With PBE, we obtain for B₂CdCo (Amm2, orthorhombic) an E_form of 0.3 eV/atom.
Calculations on 1T-Se₂Ti (-3.6% biaxial strain in the (0001) plane) with PBE+D3(BJ) yield a lowest ω_opt(Γ) (< 0 if imaginary) of 140.5 1/cm.
Calculations on ordered PbZr₀.₅Ti₀.₅O₃ (Pmm2, orthorhombic) with PBEsol yield a length of lattice vector a of 4.012 angstrom, a b-axis length of 7.941 angstrom, a c of 4.264 angstrom, a mass density of 7.940 g/cc, an average nearest-neighbor distance of 2.036 angstrom and a shortest Zr–X distance (X in the first shell) of 1.969 angstrom.
With PW91, we obtain for Co₃Rh (Cmc2₁, orthorhombic) a mean density of states in a window of roughly ±0.2 eV centred on EF of 1.004 states/eV per atom, a spin polarization near EF of -43.25 % and a maximum local spin moment of 1.842 Bohr magnetons.
Calculations on AlAsB₃N₃ (Imm2, orthorhombic) with LDA yield an electron effective mass of 0.57 m₀.
With PET-MAD-S 1.6+D3(BJ) (machine-learned potential), we obtain for GaO₄TlZn (R3m, rhombohedral) (+2.25% biaxial strain in the (10-10) plane) a total energy per atom referenced to zero strain of 7.931 meV atom⁻¹ and an average in-plane normal stress (+ tensile, − compressive) of 4.606 GPa.
Calculations on CGe₇ (Amm2, orthorhombic) with r2SCAN yield an E_form of 0.3 eV/atom.
With r2SCAN, we obtain for Hf₂LaNaO₆ (I4̄2m, tetragonal) (+2% biaxial strain in the (110) plane, other dimensions held) (remark: doubtful) a total energy per atom referenced to zero strain of 13.40 meV atom⁻¹.
With MACE-MPA-0 (machine-learned potential), we obtain for MoSe₃TeZr (P3m1, trigonal) (remark: doubtful: it includes the strain energy of another functional's geometry) an E_form of -0.8 eV/atom.
Calculations on Tl2CdSe2O6 (R-3m) with PW91 yield an electron effective mass of 0.85 m₀.
With r2SCAN, we obtain for ordered Sn₀.₁₂₅Si₀.₈₇₅ (Amm2, orthorhombic) (+2% biaxial strain in the (001) plane) (remark: without LO-TO splitting) a top zone-centre optical mode of 480 1/cm.
Calculations on ordered Cd₀.₅Zn₀.₅Te (P4̄m2, tetragonal) with PET-MAD-S 1.6 (machine-learned potential) yield a volume of 32 Å^3/atom.
Calculations on GePdRu (P4/nmm, tetragonal) with PBEsol yield a mean density of states in a window of roughly ±0.2 eV centred on EF of 1.321 states/eV per atom and a maximum local spin moment of 0.000 Bohr magnetons.
With PBE, we obtain for CaSc2NbO6 (R32) (at 9 GPa) a volume of 12 Å^3/atom.
Calculations on MoN₂V (P6̄m2, hexagonal) (+2% biaxial strain in the (0001) plane) with MACE-MPA-0 (machine-learned potential) yield a volume of 10 Å^3/atom.
Calculations on ordered Ba₀.₅Sr₀.₅HfO₃ (P4/mmm, tetragonal) (at 5 GPa) with PBE0 yield a calculated VBM–CBM gap of 6.0 eV.
With rVV10, we obtain for BN (P63/mmc) (-0.5% biaxial strain in the (0001) plane) a calculated smallest direct gap of 3.655 eV. In the lab, BN (hexagonal (layered), P63/mmc) shows a smallest direct gap of 6.42 eV (film, 300 K, photocurrent excitation spectroscopy).
With PBE+D3, we obtain for BaO₆PbSn₂ (I4̄2m, tetragonal) a volume of 15 Å^3/atom.
Calculations on MgO₂Sn (P4mm, tetragonal) with rev-vdW-DF2 yield a volume of 16 Å^3/atom.
With PBE+U, we obtain for Gd₂Li₂Si₃ (Cmcm, orthorhombic) a maximum local spin moment of 6.940 Bohr magnetons.
Calculations on ordered ZnS₀.₅Te₀.₅ (P4̄m2, tetragonal) (-3% biaxial strain in the (001) plane, other dimensions held) with PBE yield an average nearest-neighbor distance of 2.420 angstrom, a shortest Zn–X distance (X in the first shell) of 2.367 angstrom and a longest Zn bond length in the first coordination shell of 2.580 angstrom.
Calculations on NbTe₆Zr₂ (C2/m, monoclinic) with PBEsol yield a mean density of states in a window of roughly ±0.2 eV centred on EF of 0.551 states/eV per atom.
Calculations on Ag₂AsBiO₆ (R3, rhombohedral) with PBE+D3 (remark: doubtful: it includes the strain energy of another functional's geometry) yield an E_form of -0.7 eV/atom.
With GFN1-xTB (tight binding), we obtain for wurtzite AlP (P63mc) (-1% uniaxial strain along [1-100]) (remark: without LO-TO splitting) a top zone-centre optical mode of 378 1/cm.
With PBEsol, we obtain for rutile GeO₂ (P4₂/mnm, tetragonal) (remark: without LO-TO splitting) a top zone-centre optical mode of 834 1/cm. Experimentally, it has a highest zone-centre phonon of 873 cm⁻¹ (rutile-type, 300 K, micro-Raman spectroscopy).
Calculations on α-CsI₃Pb (Pm3̄m, cubic) with LDA yield a calculated VBM–CBM gap of 1.4 eV.
With PBEsol, we obtain for Bi₂O₆W (Aea2, orthorhombic) a calculated smallest direct gap of 1.758 eV.
Calculations on a sheet of Sb2Se2Te with SCAN (remark: doubtful) yield an ionisation energy of 5.2 eV.
Calculations on Sb₂SnZn (I4̄2d, tetragonal) with revPBE+D3 (remark: doubtful: it includes the strain energy of another functional's geometry) yield an E_form of 0.0 eV/atom.
Calculations on O₅Ta₂ (Cmmm, orthorhombic) (-3.6% biaxial strain in the (001) plane) with LDA yield a total energy per atom referenced to zero strain of 78.14 meV atom⁻¹ and an average in-plane normal stress (+ tensile, − compressive) of -28.53 GPa.
With PBEsol, we obtain for rutile MgF2 (P42/mnm) a B0 of 100 GPa. In the lab, it shows a bulk modulus of 99.6 GPa (rutile, isothermal, ultrasonic).
With r2SCAN, we obtain for epsilon-FeSi (P213) (at 8 GPa) (remark: without LO-TO splitting) a top zone-centre optical mode of 511 1/cm. Measurements on FeSi (cubic B20, P213) at ambient pressure find a highest zone-centre phonon of 436 cm⁻¹ (Raman scattering).